Relaxed structures from a DFT study of Ge on S's site in PbS (Fm-3m)

They can include metastable forms and reference structures, such as a clean host or a free molecule. Learned potentials proposed many of the starting structures, and made any amorphous part.

A periodic cell (GePb27S26, charge -2), relaxed in DD-RSH-CAM with forces of up to 0.13 eV/Å left:
54
Lattice="8.9129 0 -8.9129 0 8.9129 -8.9129 8.9129 8.9129 0" pbc="T T T"
Pb 8.937 8.932 -17.806
Pb 11.903 11.886 -17.738
Pb 11.887 8.99 -14.855
Ge 11.888 11.884 -14.854
Pb 14.765 11.879 -14.879
Pb 11.878 14.776 -14.863
S 14.891 14.869 -14.875
S 8.889 8.901 -14.831
Pb 9.006 11.886 -14.839
Pb 11.862 11.88 -11.975
S 8.885 5.96 -11.852
S 5.936 8.895 -11.895
Pb 8.922 8.929 -11.897
Pb 14.831 8.926 -11.909
S 14.862 11.88 -11.881
Pb 8.919 14.837 -11.899
Pb 14.83 14.836 -11.912
S 11.866 14.871 -11.853
S 11.869 8.896 -11.849
S 8.878 11.889 -11.844
S 5.986 11.884 -8.951
S 8.915 2.975 -8.914
Pb 2.978 5.926 -8.891
Pb 8.933 5.928 -8.897
S 5.978 5.956 -8.944
S 11.909 5.959 -8.945
S 2.998 8.899 -8.94
Pb 5.933 8.928 -8.906
S 8.932 8.902 -8.896
Pb 11.894 8.933 -8.887
S 14.893 8.901 -8.942
Pb 8.945 11.887 -8.885
S 11.897 11.885 -8.88
Pb 14.853 11.884 -8.914
Pb 5.93 14.837 -8.909
S 8.931 14.873 -8.897
Pb 5.91 5.919 -5.955
S 5.981 8.895 -5.961
Pb 14.828 8.93 -5.952
Pb 2.973 2.97 -5.944
S 5.915 2.97 -5.948
Pb 0.026 5.924 -5.94
S 2.977 5.896 -5.941
S 8.886 5.961 -5.92
Pb 8.943 8.934 -5.936
S 11.89 8.958 -5.939
S 8.949 11.887 -5.932
S 2.968 2.972 -3.002
Pb 5.909 2.968 -3.006
Pb 2.961 5.92 -3.005
S 5.932 5.954 -2.985
Pb 11.877 8.929 -3
Pb 8.915 11.884 -2.976
S 8.888 8.905 -2.938

A periodic cell (GePb27S26, charge +2, net moment 2 μB), relaxed in DD-RSH-CAM:
54
Lattice="8.9129 0 -8.9129 0 8.9129 -8.9129 8.9129 8.9129 0" pbc="T T T"
S 8.9 8.925 -14.868
Pb 8.873 11.84 -14.851
Ge 12.535 12.533 -14.901
S 14.251 14.189 -14.875
Pb 8.96 6.005 -14.848
Pb 5.992 8.887 -14.839
S 8.918 5.95 -11.893
S 5.955 8.883 -11.899
Pb 8.923 8.899 -11.857
S 11.904 8.99 -11.908
S 14.926 11.823 -11.884
S 8.972 11.894 -11.905
Pb 14.821 14.8 -11.867
S 11.863 14.944 -11.903
Pb 8.957 2.98 -11.815
Pb 11.873 6.016 -11.826
Pb 2.986 8.952 -11.814
Pb 6.001 11.839 -11.799
Pb 11.927 11.928 -11.848
Pb 8.893 14.866 -11.809
S 5.897 5.891 -8.973
Pb 8.867 5.949 -8.958
Pb 5.949 8.86 -8.955
Pb 11.89 8.961 -8.969
Pb 14.886 11.829 -8.956
Pb 8.928 11.885 -8.983
Pb 11.847 14.915 -8.958
S 8.909 2.966 -8.925
S 11.843 6.017 -8.933
S 8.883 8.907 -8.913
S 14.821 8.874 -8.904
S 2.942 8.975 -8.916
S 5.938 11.83 -8.914
S 11.883 11.953 -8.946
Pb 5.887 14.773 -8.901
S 8.882 14.843 -8.922
S 6.131 2.734 -5.954
S 11.873 9.118 -5.961
S 9.088 11.898 -5.972
Pb 2.992 3.012 -5.911
Pb 5.935 5.89 -5.927
S 8.711 5.944 -5.943
S 2.766 6.172 -5.949
Pb 11.548 6.331 -5.931
S 5.896 8.65 -5.944
Pb 2.992 8.917 -5.931
Pb 8.909 8.903 -5.939
Pb 6.309 11.501 -5.851
S 3.033 3.047 -2.986
S 8.928 8.928 -3.001
S 5.931 5.888 -2.941
Pb 5.966 8.838 -2.887
Pb 2.995 3.017 -0.055
Pb 8.91 8.912 -0.008

A periodic cell (GePb27S26, charge +2), relaxed in DD-RSH-CAM:
54
Lattice="8.9129 0 -8.9129 0 8.9129 -8.9129 8.9129 8.9129 0" pbc="T T T"
S 8.897 8.928 -14.883
Ge 12.409 12.532 -14.881
S 14.149 14.081 -14.87
Pb 8.976 6.017 -14.849
Pb 5.986 8.873 -14.826
Pb 11.941 8.981 -14.849
Pb 8.916 2.977 -11.859
S 8.91 5.946 -11.891
S 5.956 8.881 -11.888
Pb 8.93 8.89 -11.874
S 11.895 9.031 -11.894
S 14.908 11.815 -11.85
S 8.989 11.893 -11.899
Pb 14.817 14.792 -11.85
S 11.854 14.938 -11.873
Pb 11.858 6.053 -11.811
Pb 2.992 8.929 -11.845
Pb 6.029 11.818 -11.808
Pb 11.87 11.904 -11.834
Pb 8.888 14.877 -11.813
S 11.927 11.989 -9.088
S 8.968 2.96 -8.978
S 5.909 5.874 -9.002
Pb 8.895 5.944 -8.947
Pb 2.931 6.029 -8.946
S 11.86 6.016 -8.934
Pb 5.982 8.849 -8.948
Pb 0.012 8.909 -8.907
S 8.894 8.902 -8.93
Pb 11.912 8.937 -8.928
S 14.834 8.868 -8.914
S 2.949 9.019 -8.949
S 5.955 11.82 -8.935
Pb 14.914 11.809 -8.943
Pb 8.906 11.88 -8.944
Pb 5.892 14.778 -8.908
S 8.902 14.838 -8.946
Pb 8.882 2.937 -5.96
S 8.65 5.905 -5.953
S 11.915 9.284 -5.97
S 9.174 11.92 -6.007
S 6.162 2.681 -5.941
Pb 2.991 3.064 -5.907
Pb 5.898 5.863 -5.922
S 2.752 6.234 -5.942
Pb 11.487 6.299 -5.892
S 5.877 8.594 -5.944
Pb 8.981 8.941 -5.947
Pb 6.245 11.473 -5.841
S 8.925 8.934 -3.021
S 3.021 3.07 -2.859
S 5.913 5.868 -2.886
Pb 5.967 8.843 -2.884
Pb 3.026 2.96 -0.077
